Calculated properties

compound, space group, functional, result, observed
CaTiF6, Fm-3m, PET-MAD-S 1.6+D3(BJ) (machine-learned potential), volume 17.4 Å³/atom, CaTiF6 (R-3m): volume 16.99 Å³/atom (diffraction)
monoclinic Ta2Zr, C2/m, r²SCAN, mean density of states in a window of roughly ±0.4 eV centred on E_F 1.252 states/eV per atom; frequency of the highest optical mode at Γ in the computed cell 175.8 cm⁻¹, -
orthorhombic MoTa2W3, Cmm2, GGA-PBEsol, volume 16.2 Å³/atom, -
tetragonal Rb2SrCaAs2, P-4m2, r²SCAN, a-axis lattice constant 5.299 Å; c-axis length 7.980 Å; density ρ 3.323 g/cm3; mean nearest-neighbour (NN) spacing 3.187 Å; mean nearest-neighbour distance of Rb 3.467 Å, -